Simulation summary

Crystal & Symmetry & System & Theory & Remark & Result & expt. \\
\hline
potassium hexaboride & Pm$\bar{3}$m & - & r2SCAN & - & bulk modulus B$_{0}$ 139 GPa & - \\
CsCd$_{3}$AlTe$_{5}$ & Cm & - & r2SCAN & - & volume 36.2 Å^3/atom & - \\
NaSnAs & R3m & - & r²SCAN+rVV10 & - & density ρ 4.37 g/cm³; decomposition energy (negative if stable) 29 meV/atom; atomization energy per atom 2.94 eV/atom & - \\
NaAg$_{2}$TaTe$_{4}$ & I$\bar{4}$2m & - & r²SCAN+rVV10 & - & calculated offset of the lowest direct gap above the band gap E$_{g}$ in a free-standing single layer 0.07 eV; isolated-layer ionization energy IE (work function if metallic) 5.11 eV; vacuum level difference across the freestanding monolayer 0.00 eV; calculated bulk-to-monolayer band-gap widening 0.25 eV; areal magnetization of an isolated monolayer 0 μB per nm² & - \\
RuPtAl$_{2}$ & Fm$\bar{3}$m & - & r2SCAN & - & formation energy per atom -0.97 eV/atom & - \\
Er$_{3}$Au$_{3}$Sb$_{4}$ & I$\bar{4}$3d & - & DD-r²SCANH & 4f levels left out & calculated band-gap energy 0.94 eV & - \\
Li2HgO2 & R-3 & - & r2SCAN & - & formation energy per atom -1.37 eV/atom & - \\
rock-salt NaF & Fm-3m & metal: Na & r2SCAN & - & reduction potential vs. Na 0.00 V; theoretical Na capacity of the first reduction plateau 0 mAh/g; oxidative stability limit versus sodium 5.87 V; specific capacity for sodium removal in the first oxidation step 426 mAh/g & - \\
Rb$_{2}$TcF$_{6}$ & P$\bar{3}$m1 & - & HSE06 & - & calculated minimum vertical gap between the valence and conduction bands 4.50 eV & - \\
HT-lithium cobalt oxide & - & - & r²SCAN+U & - & volume 8.0 Å^3/atom & volume = 8.06 Å³/atom (diffraction) \\
CsCoF$_{4}$ & Pmma & - & r²SCAN+U & - & maximum atomic magnetic moment μ$_{max}$ 3.07 μB; saturation magnetisation μ_0M_s 0.00 T; FM stabilisation energy against the most favourable competing order -113 meV per magnetic atom & - \\
MgI2O8 & P-1 & - & r2SCAN & - & calculated band-gap energy 1.64 eV & - \\